Calculated properties

Task: estimate the HSE06 result for Pb₃SnHf₂O₉ [P4/mmm, tetragonal] (cell parameters taken from Pb₃SnTi₂O₉).
Answer: calculated direct gap Eg,dir 3.572 eV

Q: What does r2SCAN give for SnSi₅C₆ [P3m1, trigonal] (-1.2% equibiaxial strain in (10-10))?
A: The calculated direct gap Eg,dir is 2.745 eV.

Task: estimate the PBE0@PBE result for InGaS3 [C2/m] (+1% biaxial strain in the (100) plane).
Answer: calculated direct gap Eg,dir 2.222 eV
Measurements on unstrained InGaS3 (P61) find a band gap of 2.73 eV (imaging spectroscopic ellipsometry).

Task: estimate the GW (G₀W₀@PBE) result for RbPbI₂Br [P4/mmm, tetragonal] (at a pressure of 1.5 GPa).
Answer: calculated direct gap Eg,dir 1.824 eV